First-principles data

According to HSE06@PBE, Zr2PbSiO8 [I-4m2] has a calculated min. direct gap of 3.930 eV. At the HSEsol level, ordered Sc0.5In0.5N [R-3m] (under 2 GPa pressure) shows a calculated min. direct gap of 3.530 eV. At the r2SCAN level, MgZn4O5 [I-4] (+2% biaxial strain in the (001) plane) shows a calculated min. direct gap of 1.593 eV. In the lab, Zn0.8Mg0.2O (alloy, Fm-3m) shows a smallest direct gap of 4.73 eV (film, abstract says band gap). At the HSE06@PBE level, MgCd3Zn2S6 [P3m1] shows a calculated min. direct gap of 2.273 eV. At the HSE06 level, AgNbO3 [Pm-3m] shows a calculated min. direct gap of 2.878 eV. As measured, AgNbO3 (Pbcm) has a band gap of 2.8 eV (polycrystal, UV-vis absorption). At the PBE level, ZnSiN2 [R3m] shows a calculated min. direct gap of 0.736 eV. According to GW (G₀W₀@PBE), ordered Ga0.5Al0.5N [P3m1] has a calculated min. direct gap of 4.303 eV. At the PBEsol level, Cd4Se2STe [Pmm2] (uniaxial strain ∥ [100]: +3%) shows a calculated min. direct gap of 0.422 eV.